First-principles data

PBE predicts that MnO2 [P42nm] (+1% [110] uniaxial strain) has a volume of 9.5 Å³/atom. Experiment gives unstrained MnO2 (P42/mnm) a volume of 9.25 Å³/atom (diffraction). AM05 gives Cd2ZnS3 [I-4m2] (-1.5% biaxial strain in the (001) plane) a volume of 23.1 Å³/atom. rev-vdW-DF2 gives Ag5Cu2Sn5 [P3m1] a volume of 20.4 Å³/atom. PBEsol gives TaW2MoP4 [Cm] (-0.8% biaxial strain in the (001) plane) a volume of 14.4 Å³/atom. PBEsol gives baddeleyite TiO2 a volume of 9.6 Å³/atom. Experiment gives it a volume of 8.68 Å³/atom (diffraction). PBEsol predicts that Na2NiO2 [I4/mmm] (remark: not the ground state) has a volume of 13.9 Å³/atom. When Na2NiO2 (Cmc21) is measured, the volume is 11.84 Å³/atom (diffraction). GFN1-xTB (tight binding) predicts that TaW3S8 [Pmm2] has a volume of 16.8 Å³/atom. r2SCAN gives NaLuS2 [R-3m] (+3% uniaxial strain along [1-100]) a volume of 21.9 Å³/atom. Experiment gives unstrained NaLuS2 (R-3m) a volume of 21.69 Å³/atom (300 K, diffraction). PBEsol predicts that YInGaP3 [C2/m] has a volume of 19.9 Å³/atom. PBE predicts that YInSi2O7 [C2] (-3% [001] uniaxial strain) has a volume of 12.7 Å³/atom. PBEsol predicts that NbVC [P3m1] (biaxial ε_∥ = +3%, (11-20) plane) has a volume of 12.8 Å³/atom. PET-OMat-S (machine-learned potential) gives LuAlO3 [Imma] a volume of 10.1 Å³/atom.